vdW-DF gives Tl2Rb2TeSe [C2/c] (remark: doubtful: it includes the strain energy of another functional's geometry) an E_form of -0.77 eV per atom.

HSE06 gives LaTi₂B₂ [I4/mmm, No. 139] (remark: doubtful: it includes the strain energy of another functional's geometry) an E_form of -0.20 eV per atom.

PET-MAD-S 1.6 (machine-learned potential) predicts that Ag2MgZrSeS3 [Pm] has an E_form of -1.09 eV per atom.

Experiment gives NaUO3 (Pnma) a formation enthalpy of -1495 kJ/mol, or -3.099 eV per atom (give or take 0.021, at 298 K, by solution calorimetry). SevenNet-l3i5 (machine-learned potential) predicts that NaUO₃ [Pm-3m, No. 221] has an E_form of -2.80 eV per atom.

HSE06 gives NbW2S5Se [P3m1] (remark: doubtful: it includes the strain energy of another functional's geometry) an E_form of -0.64 eV per atom.

PBEsol gives RbNa₂Au₃BiP [R3m, No. 160] an E_form of -0.35 eV per atom.

mBEEF predicts that CdAl₂HfO₆ [P-6m2, No. 187] has an E_form of -2.31 eV per atom.

PET-MAD-S 1.6 (machine-learned potential) predicts that La₄AuAg₂In [R-3m, No. 166] has an E_form of -0.51 eV per atom.

Measurements on SrC2 (I4/mmm) find a formation enthalpy of -18 kcal/mol (298 K). MACE-MPA-0+D3(BJ) (machine-learned potential) predicts that SrC₂ [P-1, No. 2] (relaxed from P-1 polymorph 2) has an E_form of -0.04 eV per atom.

PBEsol gives LaHfNbO₆ [P312, No. 149] an E_form of -3.34 eV per atom.

PET-OMat-S (machine-learned potential) gives MnCoPt6Ni [Fmm2] an E_form of -0.19 eV per atom.

r2SCAN+D3(BJ) gives In3PAs2 [P-3m1] (remark: doubtful: it includes the strain energy of another functional's geometry) an E_form of -0.15 eV per atom.